{"formula": "beta-CoAl", "case": "ε_[001] = +1%, uniaxial", "measured": "unstrained CoAl (Pm-3m): resistivity 16.6 μΩ cm", "xc": "PBEsol", "ab-plane electron-phonon resistivity at 300 K [uOhm cm]": 3.990, "phonon-limited resistivity along the c axis at 300 K [uOhm cm]": 3.831, "λ_ep": 0.066, "electronic mean free path at T = 300 K [nm]": 62.03}
{"formula": "TiMoSiC", "sg": "P63mc", "xc": "LDA", "mean density of states in a window of roughly ±0.2 eV centred on E_F [states/eV per atom]": 0.385}
{"formula": "wurtzite AlP", "measured": "AlP (zincblende, F-43m): band gap 2.45 eV (298 K, indirect)", "xc": "HSE06@PBE", "theoretical bandgap energy [eV]": 2.7}
{"formula": "AlYO3", "sg": "P3m1", "measured": "AlYO3 (Pnma): static permittivity 16 (300 K, at 10 GHz)", "xc": "PBEsol", "static k value": 13}
{"formula": "WRuSi", "sg": "F-43m", "xc": "PBEsol", "remark": "without LO-TO splitting", "ω_max(Γ) [cm^-1]": 319}
{"formula": "rocksalt SrTe", "case": "+1.2% equibiaxial strain in (110)", "measured": "unstrained SrTe (Fm-3m): smallest direct gap 3.6 eV (optical spectroscopy)", "xc": "GW (G0W0 from PBE)", "theoretical bandgap energy [eV]": 2.7}
{"formula": "ordered Mg0.5Cd0.5Se", "sg": "R-3m", "xc": "PBE0@PBE", "theoretical bandgap energy [eV]": 2.1}
{"formula": "GaBPSb", "sg": "P3m1", "xc": "HSE06@PBE", "theoretical smallest valence-to-conduction band gap at the same k-point [eV]": 1.564}